When orthorhombic PdNi5Sn2 [Pmm2] (sheared by +2.25% between the [100] and [010] axes) is calculated with rev-vdW-DF2, the density of states N(E) averaged over approximately EF ± 0.2 eV is 0.671 states/eV per atom, the E_strain is 1.334 meV atom⁻¹ and the τ_shear is 1.396 GPa.
We ran HSE06 on rhombohedral ScBiFe2O6 [R3] and found that its net magnetic moment μ is 0.00 μB/atom.
We ran EAM (force field) on tetragonal W2CoAl5 [P4/mmm] (uniaxial strain ∥ [100]: +0.5%) and found that its V/N is 16.1 A^3/atom.
We ran revPBE on hexagonal Mg2MoN2I [P-6m2] and found that its density of states N(E) averaged over approximately EF ± 0.2 eV is 0.469 states/eV per atom.
When TiSnS4 [P-3m1] (+2.4% biaxial strain in the (0001) plane, other dimensions held) is calculated with PBE+D3(BJ), the average distance from each atom to its closest neighbor is 2.520 Å, the shortest S–neighbor distance in the first coordination shell is 2.471 Å and the longest S bond length in the first coordination shell is 2.569 Å.
When Sr2OsGaO6 [Fm-3m] is calculated with r2SCAN (remark: not the ground state), the largest local spin magnetic moment μ_spin is 1.353 Bohr magnetons.
When tetragonal BaAl2SnO6 [P4/mmm] is calculated with MACE-MPA-0 (machine-learned potential), the Hill shear modulus is 36.87 GPa, the VRH-averaged elastic modulus E is 102.9 GPa, the elastic tensor component C11 is 193.6 GPa, the elastic tensor component C12 is 177.6 GPa, the elastic tensor component C13 is 112.8 GPa and the elastic tensor component C33 is 280.3 GPa.
We ran r2SCAN on A15 Nb3Ir (remark: doubtful: it includes the strain energy of another functional's geometry) and found that its formation energy per atom is -0.49 eV atom⁻¹.
When rhombohedral CaMn2B2O7 [R32] is calculated with r2SCAN, the largest local spin magnetic moment μ_spin is 3.830 Bohr magnetons.
We ran PBE on orthorhombic TaVN2 [Imm2] (uniaxial strain ∥ [010]: -4.5%) (remark: doubtful) and found that its density of states N(E) averaged over approximately EF ± 0.2 eV is 0.136 states/eV per atom.
When monoclinic AlSbP2Cl2 [P2/m] is calculated with PBEsol (remark: doubtful), the density of states N(E) averaged over approximately EF ± 0.2 eV is 0.254 states/eV per atom.
Experimentally, SnGe7 (alloy, Fd-3m) has a band gap of 0.49 eV (film, 4 K, photoluminescence peak). When orthorhombic SnGe7 [Amm2] is calculated with r2SCAN, the calculated band gap Eg is 0.00 eV.